Computed values

RuO4 (No. 15), at 1.5 gigapascals
functional: DD-PBE0
computed band gap: 5.07 eV

ZnHfBi (No. 129)
functional: r²SCAN+D3(BJ)
mean atomic volume: 21.8 Å³/atom

Cd2HgZnS4 (Pmm2)
functional: HSE06
computed band gap: 1.73 eV

ScTiIrGa (No. 99)
functional: PBEsol
remark: without LO-TO splitting
highest optical phonon frequency at Γ: 288 cm^-1

AgAlO2 (Pna21), +3.6% shear strain between [001] and [010]
functional: DD-RSH-CAM
remark: doubtful: differences from other cells or methods may come from unequal k-meshes, smearings or other settings
computed band gap: 3.96 eV
experiment: unstrained AgAlO2 (Pna21): band gap = 2.83 eV

ordered SiSbTe1.5Se1.5 (No. 1)
functional: LDA
m_h* (harmonic average over directions): 0.443 mₑ
highest zone-center phonon frequency of the computed cell: 518.4 cm^-1

AlGa2NAs2 (Imm2), +2.25% uniaxial strain along [100]
functional: r2SCAN
length of lattice vector a: 3.789 Å
b-axis lattice constant: 3.774 Å
lattice parameter c: 15.29 Å
ρ: 5.016 g/cm³
mean nearest-neighbour distance: 2.231 Å
shortest Al nearest-neighbour distance: 2.046 Å

PdAgO2 (No. 47)
functional: TM
near-Fermi-level density of states (DOS, window half-width ≈ 0.4 eV): 0.410 states/eV per atom

ScTiS (No. 129)
functional: HISS
total magnetic moment per atom: 0.30 Bohr magnetons per atom

TaNbV2C3 (No. 160)
functional: PET-MAD-S 1.6 (machine-learned potential)
C44: 86.40 GPa
Voigt-Reuss-Hill Poisson ratio ν_VRH: 0.268
longitudinal sound speed in the polycrystalline material: 6.553 km s⁻¹
transverse sound velocity v_t of the polycrystalline aggregate: 3.689 km s⁻¹
θ_D from elastic constants: 547.4 K

La3N2S (No. 164)
functional: vdW-DF3-opt1
mean atomic volume: 20.3 Å³/atom

Cs2NaTa3O9 (P-3m1)
functional: HISS+SOC
mean atomic volume: 13.1 Å³/atom

L11 CuNi (R-3m)
functional: PBEsol+DMFT
largest long-lived d-shell local moment in the paramagnetic state: 0.256 Bohr magnetons
largest instantaneous d-shell moment m_inst: 1.005 Bohr magnetons
mass enhancement m*/m: 2.033

LaYTl2S4 (No. 10), (001) plane strained biaxially by +2.4%
functional: LDA
total energy per atom referenced to zero strain: 7.968 meV atom⁻¹
mean in-plane stress (negative in compression): 2.014 GPa

Mg3Pt2Au (No. 123)
functional: HSE06
softest optical mode frequency at q = 0 (negative if unstable): 59.96 cm^-1

InGaS2Se (No. 8)
functional: MACE-MPA-0 (machine-learned potential)
remark: without LO-TO splitting
highest optical phonon frequency at Γ: 308 cm^-1

TiF (No. 166), (0001) biaxial strain, ε_∥ = +2%, ε_⊥ = 0
functional: HSE06+D3(BJ)
remark: doubtful: the average over energy may be far from the value at the Fermi level itself, and can even change the other way
near-Fermi-level density of states (DOS, window half-width ≈ 0.2 eV): 0.151 states/eV per atom
⟨v_F⟩: 1.263 10⁵ m/s

Hf5TiS6 (No. 189)
functional: PET-OMAD-S (machine-learned potential)
formation energy from the elements: -1.66 eV atom⁻¹

ordered CdSe0.2Te0.8 (No. 160), (0001) plane strained biaxially by -2%
functional: PBEsol
total energy per atom referenced to zero strain: 6.208 meV atom⁻¹
mean in-plane stress (negative in compression): -1.532 GPa

MnAs2 (No. 58)
functional: SevenNet-0 (machine-learned potential)
mean atomic volume: 15.8 Å³/atom

ordered Ga0.2Al0.8N (No. 87)
functional: HSE06+BSE
refractive index at λ = 589 nm from the Bethe–Salpeter equation: 2.345

CuPS3 (No. 136), +3.6% strain along the [001] axis, no transverse cell relaxation
functional: r2SCAN
mean nearest-neighbour distance: 2.108 Å
shortest S nearest-neighbour distance: 2.031 Å
longest S–neighbour distance in the first coordination sphere: 2.312 Å

GaNbO4 (Cmcm), on the lattice of LuNbO4
functional: r²SCAN+D3(BJ)
softest optical mode frequency at q = 0 (negative if unstable): -179.4 cm^-1
average ε_∞: 3.689
n_∞ (orientational average): 1.921

Pd5SnSe2 (No. 139), (001) plane strained biaxially by +3%
functional: r²SCAN+D3(BJ)
remark: without LO-TO splitting
highest optical phonon frequency at Γ: 215 cm^-1